Calculated properties

Within PBE, Mn2TaSi2 [Pbcm, no. 57] is found to have a maximum local spin moment of 1.640 Bohr magnetons.
Sr3WO6 [R-3] (on the lattice of Ca3WO6) was studied in WC, where its hole effective mass m_h* harmonically averaged over directions equals 3.073 m_e.
Within r²SCAN+D3(BJ), Al3N2P [Amm2, no. 38] is found to have a D_calc of 2.137 g cm⁻³, a mean nearest-neighbor separation of 1.928 angstrom, an a of 7.272 angstrom, a cell parameter along the b axis of 3.351 angstrom, a lattice constant c of 17.85 angstrom and a mean radius of the first coordination shell around the aluminum site of 1.941 angstrom.
Within MACE-MPA-0 (machine-learned potential), lead titanate (PbTiO3) [R3m, no. 160] is found to have a lowest zone-centre optic mode frequency (negative when imaginary) of 60.29 1/cm.
Within rev-vdW-DF2, PbReS2Se2 [P3m1, no. 156] (at 1.5 GPa) is found to have an average volume per atom of 22 Å^3/atom.
stannite-type silver zinc tin sulfide was studied in PBE, where its a equals 5.564 angstrom, its lattice constant c equals 12.17 angstrom, its D_calc equals 4.654 g cm⁻³, its mean nearest-neighbor separation equals 2.436 angstrom, its smallest first-neighbour distance of tin equals 2.458 angstrom and its maximum distance from Sn to its first-shell neighbors equals 2.458 angstrom. As measured, it has a = 5.786, c = 10.829 Å (pirquitasite, stannite type). As measured, Ag2ZnSnS4 (pirquitasite, I-4) has a density of 4.822 g/cm³ (calculated from X-ray cell, X-ray diffraction).
Within r2SCAN, Pb2MnSb6O18 [R3m] is found to have a maximum local spin moment of 4.640 Bohr magnetons.
Ni2ReO6 [P42/mnm] was studied in PBE+U, where its ΔH_f equals -1.5 eV/atom.
YScAlN3 [P3m1, no. 156] (+2.4% uniaxial strain along [1-100], other dimensions held) was studied in PET-OMAD-S (machine-learned potential) (remark: without LO-TO splitting), where its ω_max(Γ) equals 661 1/cm.
Al3PAs2 [I-4m2, no. 119] was studied in PET-OMAD-S (machine-learned potential), where its lowest zone-centre optic mode frequency (negative when imaginary) equals 83.16 1/cm.
Within r2SCAN, CsMoF3 [Pm-3m] is found to have an average volume per atom of 18 Å^3/atom.
VPtTe4 [P2/m, no. 10] (+6.75% shear strain between [100] and [010]) was studied in LDA, where its calculated band-gap energy equals 0.0 eV.
LiSn2As2 [R-3m, no. 166] was studied in PET-MAD-S 1.6 (machine-learned potential), where its ΔH_f equals -0.3 eV/atom.
B19 TiPd (+4.5% uniaxial strain along [010]) was studied in PET-MAD-S 1.6 (machine-learned potential), where its lowest zone-centre optic mode frequency (negative when imaginary) equals 79.87 1/cm.
Within PBE, Co2Pd3Ni3Ge8 [Pm, no. 6] is found to have a smallest first-neighbour distance of cobalt of 2.387 angstrom and a maximum distance from Co to its first-shell neighbors of 2.953 angstrom.
Ta2NbN3 [P3m1] was studied in LDA (remark: doubtful: it includes the strain energy of another functional's geometry), where its ΔH_f equals -1.1 eV/atom.
Within LDA, a nanosheet of HfVSe4 (+4% biaxial strain in its plane) is found to have an electronic DOS in a window of about ±0.2 eV centered on the Fermi energy of 0.602 states/eV per atom, a spin polarisation near the Fermi level of 87.73 % and a maximum local spin moment of 1.097 Bohr magnetons.
KLiTe [P4/nmm, no. 129] (+2% biaxial strain in the (001) plane) was studied in SevenNet-l3i5 (machine-learned potential) (remark: without LO-TO splitting), where its ω_max(Γ) equals 277 1/cm.
Within PBEsol, TaNbC2 [P4/mmm] (+0.75% biaxial strain in the (110) plane) is found to have an average volume per atom of 11 Å^3/atom.
Within PBE, ordered K0.5Li0.5Te [P63/mmc, no. 194] (at 1 GPa) is found to have an a of 4.851 angstrom, a lattice constant c of 13.28 angstrom, a D_calc of 3.697 g cm⁻³, a mean nearest-neighbor separation of 3.014 angstrom, a smallest first-neighbour distance of lithium of 3.123 angstrom and a maximum distance from Li to its first-shell neighbors of 3.123 angstrom.
La5YO9 [R3, no. 146] (+3.6% biaxial strain in the (0001) plane) was studied in PBE, where its calculated band-gap energy equals 3.6 eV.
Within PBEsol, PtHg4 [Im-3m, no. 229] is found to have an average volume per atom of 24 Å^3/atom. As measured, PtHg4 (Im-3m) has a volume of 23.67 Å³/atom (diffraction).
InScO3 [C2/m, no. 12] was studied in MACE-MPA-0 (machine-learned potential), where its Hill shear modulus equals 43.29 GPa, its VRH-averaged elastic modulus E equals 118.0 GPa, its Poisson's ratio from the Hill-averaged bulk and shear moduli equals 0.363, its longitudinal wave velocity of the polycrystalline aggregate equals 6.164 km s⁻¹, its transverse elastic wave velocity in the polycrystal equals 2.860 km s⁻¹ and its Θ_D (elastic) equals 407.4 K.
Within LAK, PdCu5Sn2 [Pm, no. 6] (+1% uniaxial strain along [100], other dimensions held) is found to have an electronic DOS in a window of about ±0.2 eV centered on the Fermi energy of 0.285 states/eV per atom.